[r2SCAN+rVV10] Mn15Sb16Sr8V (space group Cm, No. 8): net spin moment = 0.05 μB/atom
[DFT (r2SCAN)] GeLi2S4Sr (space group I-42m, No. 121): bulk elastic modulus = 45 GPa
[r2SCAN+rVV10] HoTe2Tl (space group R-3m, No. 166): shear elastic modulus = 23 GPa, modulus of elasticity = 56 GPa
[G₀W₀@r2SCAN] AsInSe3 (space group Cmc21, No. 36): calculated G₀W₀ quasiparticle band gap = 1.13 eV
[DFT (r2SCAN)] BaGdO2 (space group R-3m, No. 166), neutral O monovacancy, oxygen-rich environment: formation enthalpy = 6.84 eV
[DFT (r2SCAN)] BaBiPd (space group P-6m2, No. 187): mass per unit volume = 7.89 g/cc, energy above the convex hull of competing phases = -21 meV atom⁻¹, cohesive energy of the solid = 3.66 eV atom⁻¹, DOS at the Fermi level = 0.68 per eV per atom
[DFT (r2SCAN)] GeNb5 (space group Cmmm, No. 65), Be interstitial defect: Δμ_tot of the cell upon incorporation of a single Be atom = 0.00 μ_B
[hybrid DFT (HSE06)] zinc-blende AsGa (space group F-43m, No. 216): calculated minimum direct energy gap = 1.34 eV [observed: band gap = 1.42 eV (zincblende, 300 K, spectroscopic ellipsometry)]
[r2SCAN+rVV10] Sr4CoO6 (space group R-3c), (10-10) surface, no spin: E_surf = 1.35 J m-2
[derived from HSE06, and from the study of doping limits (r2SCAN, against HSE06's band edges)] Hg2O5Te (space group C2/c, No. 15): width of the Fermi-level window between the doping limits = 0.90 eV
[an optimally tuned hybrid with spin-orbit coupling] Ag4CdS7Si2 (space group Cc, No. 9): calculated electronic band gap = 2.89 eV
[DFT (r2SCAN)] Ag2Al3Ba (11-20) surface (space group P6/mmm, No. 191): E_surf = 0.80 J m-2
[r2SCAN+rVV10] BiO2Rb (space group C2/c, No. 15): mass per unit volume = 6.62 g/cc, energy above the convex hull of competing phases = -26 meV atom⁻¹, cohesive energy of the solid = 3.78 eV atom⁻¹
[DFT (r2SCAN)] ScNiGa5 (space group P4/mmm): calculated electronic band gap = 0.00 eV
[DFT (r2SCAN)] CuHg2BS4 (space group I-4): bulk elastic modulus = 81 GPa
[r2SCAN+rVV10] Au(NO2)(NO3)4 (space group P21/c), (10-2) surface: E_surf = 0.28 J m-2